With MACE-MPA-0 (machine-learned potential), we obtain for BaSrHfZrO6 [F-43m] an atomic volume of 14.8 A^3/atom. With DFT-LDA, we obtain for h-BN [P6_3/mmc, no. 194] (ε = +1.6% along [11-20], all other strain components zero) a softest optical mode frequency at q = 0 (negative if unstable) of 59.87 cm^-1. Experiment gives unstrained Li3Ni2O6Sb (C2/m) a volume of 9.40 Å³/atom (298 K, diffraction). Calculations on Li3Ni2O6Sb [C2/c, no. 15] (biaxially strained by +1.5% in the (100) plane) with PET-OMat-S (machine-learned potential) yield an atomic volume of 10.1 A^3/atom. Calculations on ordered W0.5Mo0.5Se3 [P4/mmm, no. 123] with revPBE yield an atomic volume of 30.7 A^3/atom.